DFT results

Formula, Symmetry, System, measured, Theory, Calculated Eg [eV]
tetragonal Fe₅Nb₄Sc, "P4/mmm, no. 123", "ε_[100] = +2.4%, uniaxial", -, PBEsol, 0.00
dimorphite (tetraarsenic trisulfide), "Pnma, no. 62", under 2 GPa, -, PBE0, 3.14
cubic Y₂CaO₄, "Fd3̄m, no. 227", -, -, PBEsol, 4.17
tetragonal Ni₄Pt, "I4/m, no. 87", under biaxial strain of +1.6% in the (001) plane, -, BLYP, 0.00
tetragonal tantalum(IV) oxide, "I4₁/a, no. 88", -, "TaO2 (P42/mnm): band gap 0.3 eV (film, spectroscopic ellipsometry)", DD-r2SCANH, 1.39
triclinic MnMg₂TeO₆, "P1, no. 1", up-up-down spin configuration, -, HSE06, 2.36
Zn2SSe, Cmc21, -, -, PBEsol, 1.45
CaTiIrGa, F-43m, -, -, HLE16, 0.62
trigonal W₃VSe₇Te, "P3m1, no. 156", -, -, r2SCAN+rVV10, 0.00
cubic Sn₃MnSr, "Pm3̄m, no. 221", at the lattice parameters of SrMnGa₃, -, PBEsol+DMFT, 0.00
orthorhombic AgPt₆Hf, "Amm2, no. 38", -, -, mBEEF, 0.00
Ba2Pd3O5, Cmmm, at 15 GPa, -, OFR2, 0.00
trigonal TaMoTiC₃, "P3m1, no. 156", "ε_[0001] = -1%, uniaxial", -, HSE06, 0.00
diboron trioxide-I, -, "ε_[0001] = -3%, uniaxial", "unstrained B2O3 (α, hexagonal, P3121): band gap 9.0 eV", GLLB-SC, 11.00
orthorhombic Sn₂GaAu₂, "Cmc2₁, no. 36", "ε_[010] = -2.4%, uniaxial", -, HSE06, 0.00
tetragonal ordered W₀.₇₅Mo₀.₂₅O₃, "I4mm, no. 107", "uniaxially strained by +2.4% along [100], zero transverse strain", -, HSE06, 1.41